First-principles data

LaZnSbO (P4/nmm); HSE06; calculated Eg^dir: 0.57 eV
Cs2GeSe3 (C2/m); HSE06; calculated Eg^dir: 2.76 eV; calculated band gap with SOC: 2.65 eV
CdI2Se3 (P-3, No. 147); HSE06; calculated Eg^dir: 2.37 eV
AlGaO3 (Pna21, No. 33); HSE06; calculated Eg^dir: 5.37 eV; density: 5.06 g/cm3; energy relative to competing phases: 12 meV per atom; vs measured: AlGaO3 (alloy, R-3c): band gap 6.45 eV (film, XPS energy-loss onset)